First-principles data

crystal; symmetry; system; theory; remark; volume [Å³/atom]; observed
tetragonal LaCo2Ge2; I4/mmm; -; DFT (r2SCAN); -; 17; -
rhombohedral CuSiAsSe; R3m; -; SevenNet-0 (machine-learned potential); -; 21; -
Sc2S; P63mc; -; DFT-PBEsol; -; 20; -
monoclinic SrAl4O7; C2/c; uniaxial strain ∥ [010]: -1%; DFT-PBEsol; -; 13; unstrained SrAl4O7 (C2/c): volume = 13.03 Å³/atom (diffraction)
tetragonal NbCoSi; P4/nmm; -; DFT-PBEsol; -; 13; -
NbNi6Cd; P4/mmm; -; r2SCAN+rVV10; -; 12; -
hexagonal Re2MoS4Se2; P-6m2; -; rVV10; -; 20; -
KNaMgTe2; I-4m2; -; DFT-PBEsol; -; 33; -
Ca2PtBi3; R32; -; DFT-PBEsol; -; 28; -
tetragonal Rb2SeI4; I4/mmm; -; optB88-vdW; -; 46; -
Fe3N; P6322; -; hybrid DFT (HSE06); doubtful; 11; volume = 10.58 Å³/atom (diffraction)
monoclinic Sc6Bi2SbS3; C2/m; uniaxial strain ∥ [010]: +0.8%; hybrid DFT (HSE06); -; 22; -